Simulation summary

| Compound | Space group | Case | Functional | Remark | Result | measured |
|---|---|---|---|---|---|---|
| Ba-doped monoclinic HfO2 (P21/c) with Ba on 9.38% of cation sites and charge-compensating vacancies on 4.69% of O sites | - | no applied stress, one SQS realization with cell contents Hf29Ba3O61 | HSE06 on r²SCAN+rVV10 geometries | not checked against measurements; a more distorted form of the stress-free polar phase is lower | highest filled level relative to the polar Pca21 phase's (aligned at the anions) -0.01 eV; lowest empty level relative to the polar Pca21 phase's (aligned at the anions) -0.17 eV | - |
| aqueous complexation of [Bi(H2O)8]³⁺ with the dianion HPO4²⁻ yielding [Bi(H2PO4)(OH)(H2O)4]⁺ plus 3 H2O | - | ligand, in any protonation state: phosphate | ωB97M-V/SMD//B3LYP-D4 with 12 explicit outer waters | this method missed its lab check; the method's mean absolute error on like measurements is 1.8 log units | log10 of the binding constant at 25 °C 5.6; standard Gibbs energy of reaction at 25 °C -31.8 kJ/mol | - |
| F in place of one N atom in the top plane of the N-terminated ε-TaN(10-11) surface | - | - | BEEF-vdW on rescaled rev-vdW-DF2 geometries | the same calculation in rev-vdW-DF2 missed its lab check on pure metals; metastable, as the impurity lies lower away from the site | substitution energy (F taken from gaseous HF minus ½ H2, N returned to gaseous NH3 minus 3/2 H2) 0.65 eV; segregation energy (from the like site 4.8 Å deep, negative if this site is favored) -2.90 eV | - |
| β-Si3N4(0001) with 6.0 OH and 6.0 NH per nm² | - | reaction O-H* + Hf(MeCp)2Me2 → O-Hf(MeCp)2Me* + CH4 (Hf(MeCp)2Me2 = dimethylbis(methylcyclopentadienyl)hafnium), 1.50 nm² cell | ωB97M-V//r²SCAN+rVV10 | not checked against measurements; the slab has a lower form | reaction energy (from the separated reactants to the adsorbed products) -2.67 eV; reaction energy (from the separated reactants to the separated products) -2.49 eV; reaction energy (from the separated reactants to the separated products, with the surface annealed) -2.61 eV; desorption energy of the gaseous product 0.18 eV | - |
| the gas-phase reaction WBr5 → WBr4 + Br | - | - | a collision-limit estimate on CCSD(T)//PBE0-D3(BJ) | not checked against measurements; spin-orbit coupling is treated only roughly | log10 of an upper bound on the high-pressure rate constant in s⁻¹ (200 °C) -4.7; log10 of an upper bound on the high-pressure rate constant in s⁻¹ (300 °C) -1.1; log10 of an upper bound on the high-pressure rate constant in s⁻¹ (400 °C) 1.5 | - |
| Ti5Ge3 | #193 | r2SCAN-relaxed structure | LAK + Boltzmann transport with a constant relaxation time | the same calculation in r2SCAN missed its lab check on Hall coefficients for a constant mean free path; a component's sign depends on the scattering that is assumed | ordinary weak-field Hall coefficient at 295 K (negative if electron-like) (field along a) 0.785 ×10⁻¹⁰ m³/C; ordinary weak-field Hall coefficient at 295 K (negative if electron-like) (field along c) 9.53 ×10⁻¹⁰ m³/C; ordinary weak-field Hall coefficient at 295 K (negative if electron-like) (averaged over directions) 3.70 ×10⁻¹⁰ m³/C | - |
| reaction Si2H6* + Cl* → SiH3SiH2* + HCl* on Mo/Si-terminated tetragonal MoSi2(110) | - | - | RPBE//rev-vdW-DF2 | not checked against measurements; an adsorbate has partly split | reaction energy (each species adsorbed separately) 0.91 eV | - |
| W(110) (bare) against a-Si3N4 terminated by NH2 at 4.3 per nm² and NH at 4.3 per nm² | - | initial uptake of WCl5 after the inhibitor aniline (100 Pa; a layer with a one-molecule gap in each cell wherever it stays), at 10 Pa precursor | transition-state theory on rev-vdW-DF2//r²SCAN+rVV10 (no better than guessing on published processes) | this method missed its lab check on sticking probabilities; first steps on ideal surfaces, not a film's selectivity; one patch of a glass that a learned potential made; the slab has a lower form; this approach missed its lab check on selectivity; uptake on W(110) may be too high | log10 of the uptake rate on W(110) over that on Si3N4 (250 °C) 0.0; log10 of the uptake rate on W(110) over that on Si3N4 (400 °C) 0.0; log10 of the uptake rate on W(110) over that on Si3N4 (550 °C) 0.0 | - |
| wurtzite GaN | #186 | O_i defect, neutral defects, 1 × 10²⁰ cm⁻³, 300 K, RTA | HSE06 (partly with r²SCAN force constants) + T-matrix and Boltzmann transport | the same calculation in r2SCAN missed its lab check | phonon frequency (below which 50% of the heat is carried) 3.8 THz; phonon mean free path (below which 50% of the heat is carried) 130 nm | - |
| the gas-phase protolysis NbF5 + CH3OH → Nb(CH3O)F4 + HF | - | - | CCSD(T)//ωB97X-D3(BJ) | the same calculation in ωB97M-V missed its lab check on activation energies; the saddle lies below the separated products; its basis overbinds saddles with such heavy atoms, so the barrier is probably too low | activation enthalpy at 298 K (from separated reactants, singlet path) -10.2 kJ/mol | - |
| BN | #216 | Al_B defect, neutral, defect concentration 1 × 10²⁰ cm⁻³ | r²SCAN + T-matrix and Boltzmann transport | this method missed its lab check | reduction of the lattice thermal conductivity at 300 K 46 %; added thermal resistivity at 300 K 1.0 m K/kW | - |
| antipolar Pbca Hf0.5Zr0.5O2 (001) slab in vacuum (4 cation layers) | - | indices defined for lattice constants 10.0, 5.2, 5.1 Å, hafnium and zirconium occupying alternate planes, nothing adsorbed | r²SCAN+rVV10 | not checked against measurements | mean bond length in cation layer 1 (counted from the surface, mean of both faces) 2.058 Å; mean bond length in cation layer 2 (counted from the surface, mean of both faces) 2.138 Å | - |
| dissociative attachment process e + SnFCl3 → F + SnCl3⁻ in the gas phase | - | - | ωB97M-V//ωB97X-D3(BJ) | not checked against measurements | thermochemical threshold energy at 0 K 0.51 eV | - |
| zinc-blende InAs | F-43m | interstitial F, charge -1, no free-carrier scattering, 1e20 defects/cm³ | HSE06 (partly with r²SCAN force constants) + T-matrix and Boltzmann transport | the same calculation in r2SCAN missed its lab check on dopants that give free carriers; the defect's scattering is probably a little low | mean phonon-defect scattering rate from the force-constant change alone (0.5 THz) 0.059 ns⁻¹; mean phonon-defect scattering rate from the force-constant change alone (1 THz) 2.1 ns⁻¹; mean phonon-defect scattering rate from the force-constant change alone (1.5 THz) 60 ns⁻¹; mean phonon-defect scattering rate from the force-constant change alone (2 THz) 30 ns⁻¹ | - |
| two-atom system of uncharged Ti and Y in free space | - | lowest-lying state found, measured from the free-atom dissociation limit | scalar-relativistic ωB97M-V | not checked against measurements | interaction energy (2 Å apart) 0.585 eV; interaction energy (2.2 Å apart) 0.174 eV | - |
| reaction Al(C2H5)2(EtCp)* → Al(C2H5)(EtCp)* + C2H5* on Al/Co-terminated CoAl(110) | - | - | RPBE//rev-vdW-DF2 | this method puts whole depositions too far uphill; the program warned about an electronic state | reaction energy (each species adsorbed separately) -0.43 eV | - |
| YAl2Si2 | P-3m1 | - | DFT-r2SCAN | - | lattice constant a 4.179 Å; lattice constant c 6.616 Å | a = 4.195, c = 6.581 Å (diffraction) |
| 3-atom Cu nucleus on a Ta(110) substrate | - | adsorption only, no surface reaction | DFT-PBEsol | the same calculation in r2SCAN+rVV10 missed its lab check | energy of the heaped or upright form less the flat-lying form 1.82 eV | - |
| amorphous oxide with a metal composition of In:Ga:Zn = 1:1:2 | - | Zn atom (bonded to 3 O and 1 H; to 4 O without the defect; 1.72 Å from the defect) at interstitial H (charge -1; as H on metal; nearest metals Zn at 1.7 Å, Zn at 1.7 Å, Zn at 2.7 Å, In at 2.9 Å and Zn at 3.0 Å) | HSE06 on r²SCAN geometries | such values missed their lab check; a learned potential made the glass; usually not the lowest form at this charge; the sign means little, as η is near 1 | quadrupole coupling C_Q of ⁶⁷Zn -16.5 MHz | - |
| 4H-SiC | - | Mn_Si defect, Wyckoff 2a site with 4 C neighbours, mean distance 1.88 Å, chemical potentials set to the elemental phases | r²SCAN with HSE06 band edges | not checked against measurements | formation energy with Fermi level in mid gap 2.88 eV; most stable charge with Fermi level in mid gap 0.00 e | - |
| amorphous GaF3 | - | reaction Ga* + 3 F* + Hacac(g) → Ga vacancy + GaF2(acac)(g) + HF(g) at a top Ga atom (originally bonded to 5 F), 1.39 nm² cell | r²SCAN+rVV10 | this method missed its lab check on which materials etch; one site of one small amorphous model | overall reaction energy per atom removed 2.01 eV | - |
| amorphous Ga-Zn oxide (Ga:Zn = 2:1) | - | O atom (bonded to 2 Ga and 2 Zn at 1.91 to 2.07 Å), defect-free, quenched sample 2 | LAK on r²SCAN geometries | such values missed their lab check; a learned potential made the glass; the sign means little, as η is near 1 | quadrupole coupling C_Q of ¹⁷O 2.46 MHz | - |
| a single Al adatom at an A step (with a square microfacet), with Ge in every second site of its edge, of Al(111) | - | - | transition-state theory on r²SCAN+rVV10 | this method missed its lab check on barriers; the adatom is metastable, as it's lower once it enters or rearranges the surface; the added element's arrangement is assumed | rate per path of hopping along the step's foot (25 °C) 130000 s⁻¹; rate per path of hopping along the step's foot (100 °C) 4.5e+06 s⁻¹; rate per path of hopping along the step's foot (250 °C) 2.6e+08 s⁻¹; rate per path of hopping along the step's foot (400 °C) 2.4e+09 s⁻¹ | - |
| adsorbate-free TiN(100) | - | ordered monolayer of the phosphonic acid C4H11O3P (R-PO(OH)2 → RPO3* + H2, R = butyl), surface density 3.2 molecules per nm², 2 in each cell | BEEF-vdW on rev-vdW-DF2 geometries | this kind of calculation missed its lab check; such changes were mostly too negative | change in work function on coating 0.98 eV | - |